First-principles data

Crystal & Space group & Case & expt. & Theory & Remark & Theoretical smallest direct gap [eV] \\
\hline
Co2SbAsSe2 & P2_1, monoclinic & - & - & r²SCAN & - & 0.843 \\
stannite Ag2ZnSiS4 & - & - & Ag2ZnSiS4 (Pc): optical gap = 3.28 eV (at an unstated temperature, by diffuse reflectance spectroscopy) & optPBE-vdW & - & 1.217 \\
Zn5STe4 & R3m, rhombohedral & [11-20]–[0001] shear strain: +3.38% & - & DFT-LDA & - & 0.420 \\
SnPb3Se2Te2 & Fmm2 & - & - & HSE & - & 0.400 \\
ZnHfO3 & R3c & - & - & r2SCANh & - & 5.156 \\
Sc2GaAl2N5 & I-4m2, tetragonal & using the In2GaAl2N5 cell parameters & - & HSE & - & 3.617 \\
BaSrW2O8 & I-4m2, tetragonal & - & - & N12 & - & 4.660 \\
InAl3P2As2 & R3m, rhombohedral & P = 4 GPa & - & SOGGA & - & 1.803 \\
Na4Be4AsP3 & Imm2, orthorhombic & - & - & HSE12 & - & 2.244 \\
Zr2N2O & I4/mmm, tetragonal & (001) plane strained biaxially by +1.6% & - & r2SCAN0 & - & 3.941 \\
TeO2 & Fdd2 & +2% biaxial strain in the (001) plane & unstrained TeO2 (alpha-TeO2 (paratellurite), P41212): smallest direct gap = 3.79 eV (powder, diffuse reflectance spectroscopy) & rVV10 & - & 3.644 \\
RbKCl2 & R-3m, rhombohedral & - & - & GLLB-SC & - & 9.712 \\
GeO2 & Pa-3 & - & GeO2 (rutile, P42/mnm): band gap = 4.6 eV & HSE & - & 3.194 \\
Sc2InAlN4 & Cmmm, orthorhombic & (100) plane strained biaxially by -1% & - & r2SCAN0 & - & 3.019 \\
Ra2AsI & R-3m, rhombohedral & -2% axial strain in the [11-20] direction & - & HSE & - & 1.877 \\
SrGeTeO6 & P312, trigonal & using the SrSnTeO6 cell parameters & - & B3LYP & - & 4.418 \\
PbHg4SeTe4 & R3m, rhombohedral & using the CdHg4SeTe4 cell parameters & - & HSE & - & 0.475 \\
Mo2SSeTe2 & R3m & +2.4% biaxial strain in the (0001) plane, other dimensions held & - & rVV10 & doubtful: the gap is so narrow that the bands may be crossed or inverted & 0.679 \\
Ca4ZnO5 & I4, tetragonal & - & - & HSE & - & 4.908 \\
LaBi2O4Br & P4/mmm, tetragonal & +0.8% axial strain in the [100] direction & - & r²SCAN & - & 2.186 \\
BeCd4S5 & I-4, tetragonal & - & - & HISS+SOC & - & 3.049 \\
Al2CS & P-4m2, tetragonal & [001]–[110] shear strain: +4.5% & - & HSE & - & 2.238 \\
Ba2SrCdS4 & Cmmm, orthorhombic & - & - & evGW0@r2SCAN & - & 2.745 \\
PbSb2S4 & R-3m, rhombohedral & - & PbSb2S4 (zinkenite, F5_6 orthorhombic, Pnma): band gap = 1.38 eV (77 K, photoconductivity spectra) & rVV10 & - & 0.433 \\